Li2ZrN2 [P-3m1], -1% uniaxial strain along [11-20] by DFT-PBE => calculated band gap 1.7 eV
Mg2Si [Fm-3m], -0.8% biaxial strain in the (001) plane by hybrid DFT (HSE06) => calculated smallest direct gap 2.692 eV; vs observed: unstrained Mg2Si (Fm-3m): smallest direct gap 2.17 eV
PbTiSe3 [P4mm] by DFT (LDA) (remark: doubtful: it includes the strain energy of another functional's geometry) => formation energy -0.7 eV/atom
KTaO$_{3}$ (potassium metatantalate) [No. 221] by HSE06@PBE => calculated band gap 3.9 eV; vs observed: band gap 3.5 eV (n-type)
KYTe2 [R-3m] by PBE0@PBE => calculated smallest direct gap 3.764 eV
MgGeN2 [R-3m] by PBEsol on HSE06 bands + spin-orbit coupling => electron mobility at 300 K (mean over directions) 396.0 cm²/(V s), electron mobility at 300 K (in the basal plane) 442.7 cm²/(V s), electron mobility at 300 K (along c) 302.7 cm²/(V s), electron mobility at 300 K (along the stress) 302.7 cm²/(V s), electron mobility at 300 K (across the stress, on average) 442.7 cm²/(V s), hole mobility at 300 K (mean over directions) 71.59 cm²/(V s)
barium zinc nitride Ba$_{2}$ZnN$_{2}$ [No. 139] by PBE+SOC (remark: doubtful: it includes the strain energy of another functional's geometry) => formation energy -0.6 eV/atom
rock-salt sodium fluoride by PBE+D3 => mean electron effective mass 0.56 m_e
KMgH$_{3}$ (potassium magnesium hydride) [No. 221] by DFT-PBEsol => density 1.756 g/cm³, mean distance to the nearest neighbour 2.152 Å, lattice constant a 3.975 Å, mean distance from the H site to its 2 nearest neighbours 1.987 Å; vs observed: a = 4.01 Å (20 K, low-temperature X-ray powder diffraction)
calcite calcium carbonate, under 5 GPa by r2SCAN+rVV10 => calculated band gap 5.8 eV
Al$_{2}$GaAsN$_{4}$ [No. 121] by DFT (r2SCAN) => density of states within about 0.2 eV of the Fermi level 0.072 states/eV per atom
galena (lead monosulfide) by DFT-PBEsol => lattice constant a 5.903 Å, density 7.727 g/cm³, mean distance to the nearest neighbour 2.951 Å, shortest distance from S to its first shell of neighbours 2.951 Å, longest distance from S to its first shell of neighbours 2.951 Å; vs observed: a = 5.97 Å (rock salt, 298 K), density 7.5 g/cm³ (300 K)
Mg$_{3}$NF$_{3}$ [No. 221], (111) biaxial strain, ε = +2.4% by DFT-PBE => lowest optical phonon at the zone centre (negative if imaginary) 181.8 cm⁻¹
Ba$_{2}$ClF$_{3}$ [No. 224] by DFT-PBEsol => mean electronic relative permittivity 2.580, long-wavelength refractive index (mean over directions) 1.606, birefringence (extraordinary less ordinary index) 0.000
Ni2RuAl3 [P-3m1] by DFT-PBEsol => formation energy -0.7 eV/atom
Zn2STe [P-4m2] by DFT-PBEsol => hole mass (harmonic mean over directions) 0.228 m_e, shear modulus (Hill average) 27.74 GPa, Young's modulus (Hill average) 72.50 GPa, elastic constant C11 109.1 GPa, elastic constant C12 29.51 GPa
In$_{3}$BP$_{4}$ [No. 215] by DFT-PBEsol => formation energy -0.1 eV/atom
Ti-Fe-Re compound Ti$_{4}$Fe$_{3}$Re [No. 229] by DFT-PBEsol => bulk modulus 216 GPa
AlB2-type TiB2 [P6/mmm] by DFT-PBEsol => formation energy -1.1 eV/atom; vs observed: formation enthalpy -321.9 kJ/mol, or -1.112 eV/atom (298 K, electromotive force)
ordered In$_{0.5}$Ga$_{0.5}$N [No. 115] by DFT-PBE => volume 14 Å³/atom
TaVN [P3m1] by DFT-PBEsol => density 11.53 g/cm³, mean distance to the nearest neighbour 2.049 Å, lattice constant a 2.985 Å, lattice constant c 4.592 Å, mean distance from the N site to its 6 nearest neighbours 2.072 Å
antifluorite dipotassium selenide, under 2 GPa by GW (G₀W₀@PBE) => calculated smallest direct gap 4.261 eV
magnesium silver phosphide MgAgP [No. 216] by DFT-PBEsol => calculated band gap 0.0 eV
cassiterite (tin(IV) oxide), (001) biaxial strain, ε = -2% by PBE0 => calculated smallest direct gap 3.696 eV; vs observed: unstrained SnO2 (tetragonal, P42/mnm): band gap 3.6 eV
Al$_{2}$GaBN$_{4}$ [No. 121] by DFT (r2SCAN) => calculated smallest direct gap 3.625 eV
MgCuO₂ [No. 115] by MACE-MPA-0 (machine-learned potential) => shear modulus (Hill average) 35.31 GPa, Young's modulus (Hill average) 96.51 GPa, elastic constant C11 229.6 GPa, elastic constant C12 203.0 GPa, elastic constant C13 91.52 GPa, elastic constant C33 93.81 GPa
theta-tantalum(III) nitride, [0001] axis strained uniaxially by +3% by DFT (LDA) => density of states within about 0.2 eV of the Fermi level 0.034 states/eV per atom, energy relative to the unstrained cell 22.96 meV/atom, uniaxial stress, positive in tension 23.21 GPa
Mg-Ag compound MgAg [No. 221], using the YAg cell parameters by LDA (VWN) => density of states within about 0.2 eV of the Fermi level 0.334 states/eV per atom, mean Fermi velocity 12.78 10⁵ m/s
HfSiC2 [R3m], -1% uniaxial strain along [0001] by optB88-vdW (remark: doubtful) => mean electron effective mass 0.68 m_e
NaCl-type barium monotelluride by PBEsol on HSE06 bands + spin-orbit coupling => electron mobility at 300 K (mean over directions) 56.42 cm²/(V s), electron mobility at 300 K (in the strained plane, on average) 56.42 cm²/(V s), electron mobility at 300 K (normal to the strained plane) 56.42 cm²/(V s), hole mobility at 300 K (mean over directions) 39.40 cm²/(V s), hole mobility at 300 K (in the strained plane, on average) 39.40 cm²/(V s), hole mobility at 300 K (normal to the strained plane) 39.40 cm²/(V s)
rock-salt scandium(III) nitride [No. 225], under 3 GPa by DFT-PBE => calculated band gap 0.0 eV; vs observed: ScN (Fm-3m) at ambient pressure: band gap 0.9 eV
Hf$_{2}$N$_{2}$S [No. 164], under 3 GPa by DFT-PBEsol => volume 14 Å³/atom